TaAgF₆ (R3̄m) by TASK (remark: doubtful) → directional harmonic mean hole mass ⟨1/mh*⟩⁻¹ 5.311 m_e
V₂TaN₃ (R32) by DFT-PBEsol → crystal density 9.762 g/cm³, mean NN distance 2.088 Å, lattice parameter a 4.849 Å, length of lattice vector c 8.140 Å, avg. NN distance at the V site (6 neighbors) 2.106 Å
Pd2Ge (P4/nmm) by DFT-PBEsol → formation energy from the elements -0.52 eV per atom
Zn3Ga3SbAs2S3 (Cm) by PET-OMat-S (machine-learned potential) → formation energy from the elements -0.48 eV per atom
NiCu2Sn2 (P-6m2), +1.2% shear strain between [1-100] and [0001] by DFT-r2SCAN → lowest ω_opt(Γ) (< 0 if imaginary) 86.71 1/cm
YScSeS (Pm) by DFT-HSE06 → near-Fermi-level density of states (DOS, window half-width ≈ 0.4 eV) 0.244 states/eV per atom, highest Gamma-point phonon wavenumber of the calculated cell 338.3 1/cm, mixing enthalpy with respect to R3m YScSe₂ and R3m YScS₂ 7.661 meV atom⁻¹
Au₂SiS₃ (Cmc2₁) by MACE-MPA-0 (machine-learned potential) → lowest ω_opt(Γ) (< 0 if imaginary) 33.37 1/cm
AlV₂C (R3m) by PET-OMAD-S (machine-learned potential) → cell volume per atom 11.7 Å³/atom
AlAg₂Li (Fm3̄m) by optB88-vdW → near-Fermi-level density of states (DOS, window half-width ≈ 0.2 eV) 0.277 states/eV per atom, average Fermi velocity 12.02 10⁵ m/s
Cs₂RbOCl (P4/mbm) by mBJ → threshold energy for strong absorption (10 per micrometer) 5.107 eV, reflectivity at 589 nm 5.599 %, real part of the complex refractive index at 589 nm 1.620, k at 589 nm 0.000, real part of the complex refractive index at 193 nm 1.799, k at 193 nm 0.260
NaSrBa₂ (F4̄3m), with the lattice vectors of Ba₂SrCa by DFT-r2SCAN (remark: doubtful) → average Fermi velocity 2.500 10⁵ m/s
TlAgK₂I₄ (P2/m) by sX-LDA → calculated direct band gap 3.521 eV
Tl₂CaBr₄ (C2/m) by DFT (LDA) (remark: doubtful: it relaxed to a cell whose proportions differ from the given one's by over 8%) → formation energy from the elements -1.63 eV per atom
Mo3WN8 (P-6m2) by DFT-HSE06 → cell volume per atom 9.3 Å³/atom
LiPtTi₄ (P4/mmm), under biaxial strain of -0.8% in the (110) plane by PET-OMat-S (machine-learned potential) → lowest ω_opt(Γ) (< 0 if imaginary) 103.2 1/cm
fluorite-type SnO₂ by DFT (LDA) → cell volume per atom 10.8 Å³/atom; vs measured: SnO2 (P42/mnm): volume = 11.92 Å³/atom (diffraction)
Al₃NiPd₂ (P4/mmm) by HSE12s → calculated band gap 0.00 eV
Mo₄HfSc (F4̄3m), P = 10 GPa by HISS (remark: without LO-TO splitting) → highest Γ-point phonon frequency 349 1/cm
Th₂ZnMgN₄ (Pmm2) by PET-OMat-S+D3(BJ) (machine-learned potential) → cell volume per atom 15.5 Å³/atom
AlGaN2 (Pmc21) by DFT-HSE06 (remark: doubtful: it includes the strain energy of another functional's geometry) → mixing enthalpy with respect to P63mc AlN and P63mc GaN 2.898 meV atom⁻¹
Zr4Fe2Pd2Bi3Sb (C2) by DFT-r2SCAN → calculated band gap 0.79 eV
Sn₂NaCsO₃ (C2) by DFT-PBEsol → polycrystalline shear wave velocity 1.235 km/s, Debye temperature ΘD from the average sound velocity 143.0 K
KPF₆ (R3̄) by DFT-r2SCAN → formation energy from the elements -3.02 eV per atom; vs measured: KPF6 (phase not stated): formation enthalpy = -2350.6 kJ/mol
InGaAsP (P-4m2) by DFT-HSE06 → lowest ω_opt(Γ) (< 0 if imaginary) 54.46 1/cm